{"compound": "Ga4TeSe3", "space_group": "P3m1", "system": "-0.75% uniaxial strain along [1-100]", "method": "PBE+D3(BJ)", "a [Å]": 3.838, "unit-cell parameter c [Å]": 32.21, "ρ_calc [g/cm³]": 5.174, "average nearest-neighbor distance [Å]": 2.489, "shortest Ga–X distance (X in the first shell) [Å]": 2.443, "longest center-to-vertex distance in the Ga coordination polyhedron [Å]": 2.620}
{"compound": "tetragonal CoNi4Si10", "space_group": "I4/m", "system": "+2% equibiaxial strain in (001)", "method": "DFT (r2SCAN)", "a [Å]": 8.622, "unit-cell parameter c [Å]": 5.237, "ρ_calc [g/cm³]": 4.901, "average nearest-neighbor distance [Å]": 2.319, "shortest Co–X distance (X in the first shell) [Å]": 2.316, "longest center-to-vertex distance in the Co coordination polyhedron [Å]": 2.316}
{"compound": "TiS2 (titanium disulfide)", "system": "2D sheet", "method": "DFT-PBE", "a [Å]": 3.413, "average nearest-neighbor distance [Å]": 2.431, "height difference Δz between the highest and lowest atoms [Å]": 2.846}
{"compound": "orthorhombic TiPtSi", "space_group": "Pnma", "system": "+2% equibiaxial strain in (001)", "method": "DFT-PBEsol", "a [Å]": 6.428, "length of lattice vector b [Å]": 3.856, "unit-cell parameter c [Å]": 7.225, "ρ_calc [g/cm³]": 10.05, "average nearest-neighbor distance [Å]": 2.464, "shortest Ti–X distance (X in the first shell) [Å]": 2.625, "experimental value": "TiPtSi (Pnma): a = 6.336, b = 3.802, c = 7.337 Å (powder XRD, on the paper's own axes)"}
{"compound": "orthorhombic BeCd2HgSe4", "space_group": "Pmm2", "method": "DFT-PBEsol", "a [Å]": 4.096, "length of lattice vector b [Å]": 8.259, "unit-cell parameter c [Å]": 5.929, "ρ_calc [g/cm³]": 6.213, "average nearest-neighbor distance [Å]": 2.438}
{"compound": "CdHgSTe", "space_group": "P3m1", "system": "+1% uniaxial strain along [0001]", "method": "DFT-PBE", "a [Å]": 4.444, "unit-cell parameter c [Å]": 7.358, "ρ_calc [g/cm³]": 6.236, "average nearest-neighbor distance [Å]": 2.652, "shortest Cd–X distance (X in the first shell) [Å]": 2.557, "longest center-to-vertex distance in the Cd coordination polyhedron [Å]": 2.808}
{"compound": "tetragonal Ta5Ge3", "space_group": "I4/mcm", "system": "-0.75% equibiaxial strain in (001)", "method": "DFT-PBE", "a [Å]": 6.616, "unit-cell parameter c [Å]": 12.19, "ρ_calc [g/cm³]": 13.98, "average nearest-neighbor distance [Å]": 2.640, "shortest Ge–X distance (X in the first shell) [Å]": 2.551, "longest center-to-vertex distance in the Ge coordination polyhedron [Å]": 3.047, "experimental value": "unstrained Ta5Ge3 (α, I4/mcm): a = 6.599, c = 12.01 Å"}
{"compound": "hexagonal ordered Cd0.5Mg0.5S", "space_group": "P-6m2", "method": "rev-vdW-DF2", "a [Å]": 4.198, "unit-cell parameter c [Å]": 13.95, "ρ_calc [g/cm³]": 3.132, "average nearest-neighbor distance [Å]": 2.447}
{"compound": "hexagonal NbW2CN2", "space_group": "P-6m2", "system": "under uniaxial strain of +2.4% in the [0001] direction", "method": "DFT (LDA)", "a [Å]": 2.872, "unit-cell parameter c [Å]": 8.674, "ρ_calc [g/cm³]": 13.41, "average nearest-neighbor distance [Å]": 2.189, "shortest Nb–X distance (X in the first shell) [Å]": 2.237, "longest center-to-vertex distance in the Nb coordination polyhedron [Å]": 2.237}
{"compound": "TaReS4", "space_group": "P-6m2", "system": "at 2 GPa", "method": "rev-vdW-DF2", "a [Å]": 3.257, "unit-cell parameter c [Å]": 11.60, "ρ_calc [g/cm³]": 7.721, "average nearest-neighbor distance [Å]": 2.428, "average of the 6 shortest interatomic distances from the Ta site [Å]": 2.458}
{"compound": "orthorhombic TiNbO4", "space_group": "Cmmm", "system": "+3% equibiaxial strain in (001)", "method": "DFT-PBEsol", "a [Å]": 6.820, "length of lattice vector b [Å]": 6.962, "unit-cell parameter c [Å]": 2.884, "ρ_calc [g/cm³]": 4.966, "average nearest-neighbor distance [Å]": 2.007, "shortest Nb–X distance (X in the first shell) [Å]": 2.039}
{"compound": "trigonal PbMgSeTe", "space_group": "P3m1", "system": "external pressure of 1.5 GPa", "method": "DFT-PBEsol", "a [Å]": 4.221, "unit-cell parameter c [Å]": 8.478, "ρ_calc [g/cm³]": 5.560, "average nearest-neighbor distance [Å]": 2.726, "shortest Pb–X distance (X in the first shell) [Å]": 2.983, "longest center-to-vertex distance in the Pb coordination polyhedron [Å]": 3.214}
{"compound": "tetragonal V2OTeI2", "space_group": "P4mm", "method": "r2SCAN+rVV10", "a [Å]": 3.869, "unit-cell parameter c [Å]": 9.163, "ρ_calc [g/cm³]": 6.045, "average nearest-neighbor distance [Å]": 2.527, "shortest V–X distance (X in the first shell) [Å]": 1.951, "longest center-to-vertex distance in the V coordination polyhedron [Å]": 1.951}
{"compound": "GdMn4Fe2Sn6", "space_group": "Cmm2", "method": "PBE+U", "a [Å]": 5.458, "length of lattice vector b [Å]": 9.501, "unit-cell parameter c [Å]": 9.007}
{"compound": "trigonal ordered SnS1.75Te0.25", "space_group": "P3m1", "system": "+1.5% equibiaxial strain in (0001)", "method": "r2SCAN+D3(BJ)", "a [Å]": 3.760, "unit-cell parameter c [Å]": 24.04, "ρ_calc [g/cm³]": 4.667, "average nearest-neighbor distance [Å]": 2.623, "shortest Te–X distance (X in the first shell) [Å]": 2.893, "longest center-to-vertex distance in the Te coordination polyhedron [Å]": 2.893}
{"compound": "rhombohedral AgTaO3 (silver tantalate)", "space_group": "R-3c", "system": "under uniaxial strain of -1.5% in the [0001] direction", "method": "DFT-PBEsol", "a [Å]": 5.508, "unit-cell parameter c [Å]": 13.61, "ρ_calc [g/cm³]": 9.382, "average nearest-neighbor distance [Å]": 2.067, "shortest Ta–X distance (X in the first shell) [Å]": 1.990, "longest center-to-vertex distance in the Ta coordination polyhedron [Å]": 1.990, "experimental value": "unstrained AgTaO3 (perovskite type): density = 9.244 g/cm³ (X-ray cell volume)"}
{"compound": "trigonal YSc2N3", "space_group": "P-3m1", "system": "-1.5% equibiaxial strain in (0001)", "method": "DFT-PBEsol", "a [Å]": 3.208, "unit-cell parameter c [Å]": 8.032, "ρ_calc [g/cm³]": 5.124, "average nearest-neighbor distance [Å]": 2.269, "shortest Sc–X distance (X in the first shell) [Å]": 2.252, "longest center-to-vertex distance in the Sc coordination polyhedron [Å]": 2.254}
{"compound": "orthorhombic InSn", "space_group": "Cmme", "method": "DFT-PBE", "a [Å]": 4.573, "length of lattice vector b [Å]": 4.631, "unit-cell parameter c [Å]": 10.56, "ρ_calc [g/cm³]": 6.937, "average nearest-neighbor distance [Å]": 3.254, "shortest In–X distance (X in the first shell) [Å]": 3.254}
{"compound": "orthorhombic NaZnHCl2", "space_group": "Pmmm", "system": "external pressure of 5 GPa", "method": "DFT-PBE", "a [Å]": 3.351, "length of lattice vector b [Å]": 3.457, "unit-cell parameter c [Å]": 6.905, "ρ_calc [g/cm³]": 3.327, "average nearest-neighbor distance [Å]": 2.263}
{"compound": "K2V2O3F2", "space_group": "C2/m", "method": "PBE+U", "a [Å]": 12.17, "length of lattice vector b [Å]": 8.592, "unit-cell parameter c [Å]": 6.483, "lattice angle β of the conventional cell [deg]": 92.40}
{"compound": "HfTiO4", "space_group": "P2/c", "system": "+0.8% biaxial strain in the (001) plane", "method": "DFT-PBE", "a [Å]": 4.824, "length of lattice vector b [Å]": 5.666, "unit-cell parameter c [Å]": 5.050, "ρ_calc [g/cm³]": 6.992, "average nearest-neighbor distance [Å]": 1.944, "shortest Hf–X distance (X in the first shell) [Å]": 2.040, "experimental value": "unstrained HfTiO4 (Pbcn): density = 7.21 g/cm³"}
{"compound": "B2 cobalt aluminide", "system": "external pressure of 3 GPa", "method": "DFT-PBEsol", "a [Å]": 2.808, "ρ_calc [g/cm³]": 6.440, "average nearest-neighbor distance [Å]": 2.432, "shortest Al–X distance (X in the first shell) [Å]": 2.432, "longest center-to-vertex distance in the Al coordination polyhedron [Å]": 2.432, "change in cell volume [%]": -1.487, "experimental value": "CoAl (Pm-3m) at ambient pressure: a = 2.86 Å; CoAl (Pm-3m) at ambient pressure: density = 6.04 g/cm³ (given as specific gravity)"}
{"compound": "trigonal TiSn2S6", "space_group": "P-3m1", "system": "+1.6% equibiaxial strain in (0001)", "method": "PBE+D3(BJ)", "a [Å]": 3.635, "unit-cell parameter c [Å]": 16.96, "ρ_calc [g/cm³]": 4.085, "average nearest-neighbor distance [Å]": 2.540, "shortest Sn–X distance (X in the first shell) [Å]": 2.573, "longest center-to-vertex distance in the Sn coordination polyhedron [Å]": 2.574}
{"compound": "trigonal MgCd2SeTe2", "space_group": "P3m1", "method": "DFT-PBEsol", "a [Å]": 4.474, "unit-cell parameter c [Å]": 10.92, "ρ_calc [g/cm³]": 5.115, "average nearest-neighbor distance [Å]": 2.715, "shortest Se–X distance (X in the first shell) [Å]": 2.648, "longest center-to-vertex distance in the Se coordination polyhedron [Å]": 2.657}
{"compound": "trigonal ordered W0.5Mo0.5SSe", "space_group": "P3m1", "system": "+0.75% equibiaxial strain in (0001)", "method": "PBE+D3(BJ)", "a [Å]": 3.236, "unit-cell parameter c [Å]": 12.39, "ρ_calc [g/cm³]": 7.412, "average nearest-neighbor distance [Å]": 2.453, "shortest Se–X distance (X in the first shell) [Å]": 2.526, "longest center-to-vertex distance in the Se coordination polyhedron [Å]": 2.533}
{"compound": "tetragonal Cs2RbI3", "space_group": "I4/mmm", "system": "under uniaxial strain of +1.5% in the [001] direction", "method": "DFT-PBEsol", "a [Å]": 5.331, "unit-cell parameter c [Å]": 22.92, "ρ_calc [g/cm³]": 3.732, "average nearest-neighbor distance [Å]": 3.753, "shortest Rb–X distance (X in the first shell) [Å]": 3.736, "longest center-to-vertex distance in the Rb coordination polyhedron [Å]": 3.769}
{"compound": "monoclinic ordered In0.4Ga0.2Al0.4P", "space_group": "Cm", "method": "DFT-PBE", "a [Å]": 13.30, "length of lattice vector b [Å]": 4.015, "unit-cell parameter c [Å]": 9.842, "ρ_calc [g/cm³]": 3.683, "average nearest-neighbor distance [Å]": 2.419, "lattice angle β of the conventional cell [deg]": 119.4}
{"compound": "monoclinic Si8C7Ge", "space_group": "Pm", "system": "under uniaxial strain of -2.4% in the [001] direction", "method": "DFT (r2SCAN)", "a [Å]": 5.563, "length of lattice vector b [Å]": 3.143, "unit-cell parameter c [Å]": 10.38, "ρ_calc [g/cm³]": 3.537, "average nearest-neighbor distance [Å]": 1.890, "shortest Ge–X distance (X in the first shell) [Å]": 2.169}
{"compound": "monoclinic SnCO4", "space_group": "Cc", "method": "DFT-PBEsol", "a [Å]": 7.964, "length of lattice vector b [Å]": 4.904, "unit-cell parameter c [Å]": 7.717, "ρ_calc [g/cm³]": 4.521, "average nearest-neighbor distance [Å]": 1.485, "lattice angle β of the conventional cell [deg]": 108.3}
{"compound": "trigonal ordered In0.5Ga0.5Sb", "space_group": "P3m1", "system": "-1% equibiaxial strain in (0001)", "method": "DFT-PBEsol", "a [Å]": 4.399, "unit-cell parameter c [Å]": 7.373, "ρ_calc [g/cm³]": 5.751, "average nearest-neighbor distance [Å]": 2.684, "shortest In–X distance (X in the first shell) [Å]": 2.755, "longest center-to-vertex distance in the In coordination polyhedron [Å]": 2.809}
{"compound": "orthorhombic Hf3N2O3", "space_group": "Cmcm", "system": "external pressure of 4 GPa", "method": "DFT-PBE", "a [Å]": 4.022, "length of lattice vector b [Å]": 10.46, "unit-cell parameter c [Å]": 10.48, "ρ_calc [g/cm³]": 9.210, "average nearest-neighbor distance [Å]": 2.079, "shortest Hf–X distance (X in the first shell) [Å]": 2.057}
{"compound": "monoclinic NiAu", "space_group": "C2/m", "system": "-3% equibiaxial strain in (100)", "method": "DFT-PBEsol", "a [Å]": 9.543, "length of lattice vector b [Å]": 2.683, "unit-cell parameter c [Å]": 4.348, "ρ_calc [g/cm³]": 15.98, "average nearest-neighbor distance [Å]": 2.500, "shortest Ni–X distance (X in the first shell) [Å]": 2.430}